{"compound": "Sr₂MgGeN", "space_group": "P2₁/m, monoclinic", "method": "PET-OMat-S (machine-learned potential)", "volume [Å³ per atom]": 24}
{"compound": "InAlTeS2", "space_group": "Cm", "method": "rVV10", "volume [Å³ per atom]": 27}
{"compound": "Cr₇Ge", "space_group": "Pm3̄, cubic", "method": "PBEsol", "volume [Å³ per atom]": 11}
{"compound": "Sn₂Cd₃Se₃Te₂", "space_group": "R3̄m, rhombohedral", "method": "r2SCAN", "volume [Å³ per atom]": 27}
{"compound": "half-Heusler ScNiSb", "method": "WC", "volume [Å³ per atom]": 18}
{"compound": "Co₆Al₅Si", "space_group": "Cmmm, orthorhombic", "method": "PBEsol", "volume [Å³ per atom]": 11}
{"compound": "Lu5BiSe4", "space_group": "Immm", "method": "PBEsol", "volume [Å³ per atom]": 23}
{"compound": "wurtzite-stannite Ag₂HgSnSe₄", "system": "under uniaxial strain of -2% in the [001] direction", "method": "r2SCAN", "volume [Å³ per atom]": 28, "lab value": "unstrained Ag2HgSnSe4 (Pmn21): volume 27.13 Å³/atom (diffraction)"}
{"compound": "TiSeTe", "space_group": "P2₁/m, monoclinic", "method": "rev-vdW-DF2", "volume [Å³ per atom]": 24}
{"compound": "Pd₂BiTe₃", "space_group": "P3̄m1, trigonal", "method": "rev-vdW-DF2", "volume [Å³ per atom]": 27}
{"compound": "Cd₅S₃SeTe", "space_group": "R3m, rhombohedral", "system": "at a pressure of 8 GPa", "method": "r2SCAN", "volume [Å³ per atom]": 20}
{"compound": "GaAl3As2P2", "space_group": "Pm", "method": "SevenNet-0+D3(BJ) (machine-learned potential)", "volume [Å³ per atom]": 21}
{"compound": "BaLaFe₂O₆", "space_group": "P4/mmm, tetragonal", "method": "r2SCAN", "volume [Å³ per atom]": 12}
{"compound": "SiGe8C7", "space_group": "P3m1", "method": "rev-vdW-DF2", "volume [Å³ per atom]": 14}
{"compound": "Ta₃Mo₅", "space_group": "Imm2, orthorhombic", "method": "PBEsol", "volume [Å³ per atom]": 16}
{"compound": "TiZrCN", "space_group": "R3m, rhombohedral", "system": "under uniaxial strain of -2.4% in the [11̄00] direction", "method": "PBEsol", "volume [Å³ per atom]": 11}